Simulation summary

formula, symmetry, system, expt., theory, result
zinc-blende ZnS, F-43m, (110) surface, "ionisation energy 7.5 eV ((110) face, photoemission), electron affinity 3.8 eV ((110) face, photoemission ionisation energy minus band gap)", "HSE06, with the vacuum from r2SCAN+rVV10", ionisation energy by HSE06 6.75 eV; electron affinity by HSE06 3.32 eV
SrCd2Br6, R-3, (0001) surface, -, "HSE06, with the vacuum from r2SCAN+rVV10", ionisation energy by HSE06 8.05 eV; electron affinity by HSE06 3.85 eV
beta-ZrNBr, -, (0001) surface, -, "HSE06, with the vacuum from r2SCAN+rVV10", ionisation energy by HSE06 6.65 eV; electron affinity by HSE06 at the most stable face 4.32 eV
Cu3Al2Se4Br, "I-4m2, no. 119", (001) surface, -, "HSE06, with the vacuum from r2SCAN+rVV10", ionisation energy by HSE06 5.56 eV; electron affinity by HSE06 at the most stable face 3.53 eV
I-Cu2WS4, -, (001) surface, -, "HSE06, with the vacuum from r2SCAN+rVV10", ionisation energy by HSE06 6.31 eV; electron affinity by HSE06 at the most stable face 3.97 eV
Tl3SbO3, "P2_1/c, no. 14", (010) surface, -, "HSE06, with the vacuum from r2SCAN+rVV10", ionisation energy by HSE06 5.10 eV; electron affinity by HSE06 at the most stable face 2.70 eV
CsPbOF, "P4/nmm, no. 129", (001) surface, -, "HSE06, with the vacuum from r2SCAN+rVV10", ionisation energy by HSE06 5.08 eV; electron affinity by HSE06 1.55 eV